Simulation summary

BEEF-vdW predicts that P_{O} (site 4 of 5) in LiHFeAsO5 (P-1, triclinic) (1 in 20) (remark: not the ground state) has a calculated occupied-unoccupied gap of 0.191 eV. WC predicts that a (100) slab of MgTiIrPt (I-4m2, tetragonal) (10.3 Å film) has a density of electronic states g(E) within roughly 0.2 eV on either side of the Fermi level of 0.753 states/eV per atom. HSE06+D3(BJ) gives a 2D form of ordered InTe0.5Se0.5 (P-3m1, trigonal) (1 layer) (remark: doubtful) an ionization potential of 5.83 eV. HSE gives a (100) slab of YNiP2 (I-4m2, tetragonal) (5.7 Å film) a density of electronic states g(E) within roughly 0.2 eV on either side of the Fermi level of 0.393 states/eV per atom. r²SCAN predicts that Sb_{Al} in Ti3AlC2 (P63/mmc, hexagonal) (1 in 8) has an a-axis lattice constant of 3.078 Å, a c-axis length of 18.59 Å, an average bond length at the dopant site (12 nearest neighbors) of 2.993 Å and a change in average atomic volume of 0.359 %. r²SCAN predicts that Mg_{W} (12-fold site) in beta-W (1 in 32) has a density of electronic states g(E) within roughly 0.4 eV on either side of the Fermi level of 0.438 states/eV per atom. GGA-PBEsol predicts that Sb_{Sn} in TlHSnF6 (P1, triclinic) (1 in 4) has a total magnetic moment per cell of 1 μB and a largest local magnetic moment (spin contribution) of 0.173 μB. HSE predicts that CsRbCu2F6 (I422, tetragonal) has a compression modulus of 31 GPa. HSE03 predicts that a 2D form of Hf3TiS4Se4 (Cm, monoclinic) (2 layers) has a conduction band minimum below the vacuum level of 5.25 eV. AM05 predicts that Ag2In2GaSn3 (C222, orthorhombic) (remark: doubtful: it includes the strain energy of another functional's geometry) has a formation energy of 0.07 eV per atom. When undoped CsIO3 (R3m) is measured, the band gap is 4.2 eV (powder). r²SCAN gives Ti substituting for I in CsIO3 (Pmn21) (1 in 6) (remark: doubtful) a calculated widest gap in the density of states around EF of 1.622 eV. HISS gives neutral C_{i} in IrPd3Ni4Si8 (Cm, monoclinic) (32-atom cell) a density of electronic states g(E) within roughly 0.4 eV on either side of the Fermi level of 0.194 states/eV per atom. MACE-MPA-0 (machine-learned potential) gives Sr3YAu4Al4 (Pm, monoclinic) an atomic volume of 23.4 A^3/atom. HSE12 predicts that Si substituting for P in FrGaP (Immm) (25% Si) has a density of electronic states g(E) within roughly 0.4 eV on either side of the Fermi level of 0.216 states/eV per atom. LDA gives a (11-20) slab of CaZrP2 (R3m, rhombohedral) (9.4 Å film) an electron work function of 4.20 eV. r²SCAN gives Ca_{Sc} in Sr2ScBiO6 (P21/c, monoclinic) (1 in 4) a total magnetic moment per cell of 1 μB and a largest local magnetic moment (spin contribution) of 0.061 μB. EAM (force field) gives CoPt2Pd (P4/mmm, tetragonal) an atomic volume of 13.8 A^3/atom. rSCAN predicts that a 2D form of ordered GaSe0.5S0.5 (R3m, rhombohedral) (1 layer) (remark: doubtful) has a conduction band minimum below the vacuum level of 3.55 eV. r²SCAN gives a (11-20) slab of LaCuS2 (P3m1, trigonal) (8.1 Å film) a specific surface energy of 0.52 J m-2. GGA-PBEsol gives CdZn3Se2Te2 (R3m) a θD from the mean sound velocity of 221.2 K. HSE gives Zr_{Hf} in MgV2HfO6 (R3, rhombohedral) (1 in 4) (remark: doubtful: it includes the strain energy of another functional's geometry) a substitution energy E_sub of 0.15 eV. SOGGA gives Sc5C (C2/m) a density of electronic states g(E) within roughly 0.4 eV on either side of the Fermi level of 1.294 states/eV per atom. GGA-PBEsol gives Te_{Sb} (site 2 of 3) in InGa3AsSb3 (Pm, monoclinic) (1 in 12) a substitution energy E_sub of -0.11 eV. HSE gives TaAg2Pt2 (Cm, monoclinic) a calculated E_gap of 0.00 eV.